Task: estimate the r²SCAN+rVV10 result for MnP-type rhodium monogermanide.
Answer: average DOS within approximately ±0.2 eV of the Fermi level 0.449 states/eV per atom

Q: What does PBE+D3(BJ) give for GaVS2Se2 (space group P2/m) (+1.8% shear strain between [010] and [100])?
A: The average DOS within approximately ±0.2 eV of the Fermi level is 0.517 states/eV per atom, the spin polarization P close to the Fermi level is 23.82 %, the largest atomic spin magnetic moment is 0.467 Bohr magnetons, the total energy per atom referenced to zero strain is 0.220 meV/atom and the stress in shear is 0.206 GPa.

Task: estimate the GGA-PBE result for Sn4S5Se3 (space group Cm) (-1% biaxial strain in the (001) plane).
Answer: total energy per atom referenced to zero strain 1.366 meV/atom and mean in-plane stress σ∥ (positive = tensile) -0.855 GPa

Q: What does PET-OMAD-S+D3(BJ) (machine-learned potential) give for K1 O2 Sc1 (space group P6_3/mmc, #194) (at 1.5 GPa)?
A: The volume is 14.8 Å^3/atom.

Task: estimate the PBE+D3(BJ) result for Cl8 I3 Sb1 (space group P-1, #2) (uniaxial strain ε = -0.5% along [100]) (remark: doubtful).
Answer: CBM effective mass 2.67 m₀

Q: What does GGA-PBEsol give for In2Ga2P3As (space group Cm) (on the lattice of In2Ga2P3Sb) (remark: without LO-TO splitting)?
A: The highest Γ-point phonon frequency is 323 1/cm.

Task: estimate the PET-MAD-S 1.6 (machine-learned potential) result for T-La2CuO4 (space group I4/mmm) (+2% uniaxial strain along [001]).
Answer: volume 13.5 Å^3/atom
As measured, unstrained La2CuO4 (Cmce) has a volume of 13.58 Å³/atom (diffraction).

Q: What does RPBE give for S2 Ta3 (space group Aem2, #39) (remark: doubtful: it includes the strain energy of another functional's geometry)?
A: The heat of formation is -0.75 eV per atom.